Computed values

AlB₃N₄ (P4̄m2), at 3 gigapascals; GFN1-xTB (tight binding); computed band-gap energy: 2.23 eV
Mg₂ZnO₃ (Cc), biaxially strained by -2.4% in the (001) plane; r2SCAN meta-GGA; computed band-gap energy: 3.15 eV
ordered ZnS₀.₂Se₀.₈ (R3m), biaxially strained by -1.2% in the (112̄0) plane; optB86b-vdW; computed band-gap energy: 1.34 eV [experimental value: ZnS0.2Se0.8 (P63mc): band gap = 2.84 eV (nanostructure, UV-vis absorption edge)]
HgBiSb (P3m1); HSE06 hybrid DFT; computed band-gap energy: 0.00 eV